Compound & Space group & System & Functional & Remark & Result & experiment \\
\hline
Sn4SSeTe2 & Pm & - & PBE & - & mh* (harmonic average over directions) 0.290 mₑ & - \\
CdCl2-type Cl₂Ni & - & under biaxial strain of -3% in the (0001) plane & PBE+D3(BJ) & - & mh* (harmonic average over directions) 1.153 mₑ; largest on-site spin moment 1.431 μB; energy relative to the unstrained structure 14.66 meV/atom; average in-plane stress (tensile positive) -3.948 GPa & unstrained Cl2Ni (R-3m): ordered moment 2.11 μB (for Ni) \\
Cl₂Mn & C2/m, No. 12 & - & LDA & doubtful & mh* (harmonic average over directions) 1.925 mₑ & - \\
MgO₂Zn & C2/m, No. 12 & - & PBE+D3 & doubtful & mh* (harmonic average over directions) 0.942 mₑ & - \\
O₆SnSr₂Ti & I4/m, No. 87 & lattice fixed to that of Sr₂HfSnO₆ & PBEsol & doubtful & mh* (harmonic average over directions) 1.710 mₑ & - \\
LuNbO₄ & P-4m2, No. 115 & 4 GPa & PBEsol & - & mh* (harmonic average over directions) 1.436 mₑ & - \\
Al₃InN₄ & Cm, No. 8 & uniaxial strain ε = -0.75% along [010] & PBEsol & doubtful & mh* (harmonic average over directions) 0.763 mₑ & - \\
Li2Al2Se3Te & C2 & - & PBE & doubtful & mh* (harmonic average over directions) 0.548 mₑ & - \\